DFT results

Crystal & Space group & Case & Method & Remark & Result & experiment \\
\hline
ordered Sn0.75Si0.25S2 & - & V_S⁰ (site 3 of 3) in a sheet, periodic cell with 24 atoms & HSE06@PBE & - & computed max. energy gap near EF 1.117 eV; computed E_gap (HOMO-LUMO) 1.117 eV & - \\
monoclinic ordered Si0.5Ge0.5 & Cm & In_Si (site 4 of 5), 1-in-15 replacement & rev-vdW-DF2 & doubtful & computed max. energy gap near EF 0.413 eV & Si0.5Ge0.5 (alloy, amorphous): optical gap 1.45 eV (film, hydrogenated a-Si,Ge:H, about 50 at.% Ge, glow discharge, Tauc plot) \\
Al4P3As & R3m & Sb substituting for As, 1 in 4 & HSE03 & - & computed max. energy gap near EF 1.342 eV; computed E_gap (HOMO-LUMO) 1.342 eV & - \\
monoclinic H2Mg2SiO5 & Cm & V_H⁰ (site 1 of 2), periodic cell with 40 atoms & HSE06 & doubtful: a label or description may not fit the structure that was computed & computed max. energy gap near EF 4.006 eV; computed E_gap (HOMO-LUMO) 1.588 eV; largest local magnetic moment (spin contribution) 0.771 μ_B & - \\
rutile GeO2 & - & O_i⁰, periodic cell with 48 atoms & PBEsol0 & - & computed max. energy gap near EF 4.494 eV; computed E_gap (HOMO-LUMO) 4.494 eV & undoped GeO2 (rutile, P42/mnm): band gap 4.68 eV (10 K, optical absorption) \\
monoclinic ordered KCl0.6Br0.4 & C2/m & - & PBE & - & computed max. energy gap near EF 4.536 eV; computed E_gap (HOMO-LUMO) 4.536 eV & - \\
monoclinic SnGeSiN4 & Pm & Ga_Ge (site 1 of 2), 1-in-4 replacement & HSEsol & - & computed max. energy gap near EF 1.714 eV; computed E_gap (HOMO-LUMO) 0.000 eV; net spin magnetisation per cell 1 μ_B; largest local magnetic moment (spin contribution) 0.311 μ_B & - \\
15R-SiC & R3m & - & HSE06@PBE & - & computed max. energy gap near EF 2.891 eV; computed E_gap (HOMO-LUMO) 2.891 eV & band gap 3.02 eV (15R, 0 K, indirect) \\
ilmenite-type ZnGeO3 & R-3 & - & PBEsol & - & computed max. energy gap near EF 2.331 eV; computed E_gap (HOMO-LUMO) 2.331 eV & - \\
trigonal ordered Ga0.75Al0.25As & P3m1 & - & HSE06@PBE & - & computed max. energy gap near EF 1.120 eV; computed E_gap (HOMO-LUMO) 1.120 eV & Ga0.75Al0.25As (alloy, F-43m): band gap 1.81 eV (film, 300 K, direct, reflectivity) \\
hexagonal CaHCl & P63/mmc & - & PBE & - & computed max. energy gap near EF 3.734 eV; computed E_gap (HOMO-LUMO) 3.734 eV & - \\
MgZn3O4 & P-4m2 & N substituting for O (next to 4 Zn), 1 in 16 & B3LYP & doubtful & computed max. energy gap near EF 1.735 eV; net spin magnetisation per cell 1 μ_B; largest local magnetic moment (spin contribution) 0.468 μ_B & Mg0.25Zn0.75O (alloy, wurtzite, P63mc): band gap 3.8 eV (film, 300 K, optical absorption) \\